{"compound": "Ti2Cr3Si", "space_group": "P63/mmc, #194", "system": "(10-11)-oriented surface, non-spin-polarized", "method": "r2SCAN", "surface formation energy [J m⁻²]": 2.84}
{"compound": "NdThPd6", "space_group": "P4/mmm, #123", "method": "r2SCAN", "V/N [Å3/atom]": 18.2}
{"compound": "KBiTe2", "space_group": "R-3m, #166", "method": "r2SCAN", "ΔH_f [eV atom⁻¹]": -0.74}
{"compound": "Cu2GeSe2S", "space_group": "Imm2, #44", "method": "HSE06", "calculated bandgap [eV]": 0.19}
{"compound": "Sc2VO5", "space_group": "P1, #1", "system": "(011)-oriented surface", "method": "r2SCAN+U", "adsorption energy E_ads of H2O on a surface metal or metalloid cation [eV]": -1.43, "adsorption energy E_ads of CO on a surface metal or metalloid cation [eV]": -0.60, "relative energy of adsorption ΔE_ad(CO) − ΔE_ad(H2O) at a surface metal or metalloid ion [eV]": 0.83}
{"compound": "BaTeO3", "space_group": "P21/m", "method": "HSEsol", "calculated bandgap [eV]": 3.73, "measured": "band gap = 3.7 eV (powder, diffuse reflectance)"}
{"compound": "NaGaO2", "space_group": "Pna21", "method": "r2SCAN+rVV10, averaged at 300 K", "average hole effective mass [m0]": 2.95}
{"compound": "Ti2CuSi2", "space_group": "C2/m, #12", "system": "(31-1)-oriented surface", "method": "r2SCAN", "surface formation energy [J m⁻²]": 1.90}